{"compound": "Sr₂HfTiO₆", "space_group": "I4/m, No. 87", "system": "+1.6% equibiaxial strain in (110)", "method": "PBEsol", "remark": "doubtful", "E_strained − E_unstrained [meV atom⁻¹]": 7.237}
{"compound": "spinel silicon nitride", "method": "revPBE", "heat of formation [eV per atom]": -0.91, "experiment": "formation enthalpy -776 kJ/mol (powder, oxide melt drop solution calorimetry)"}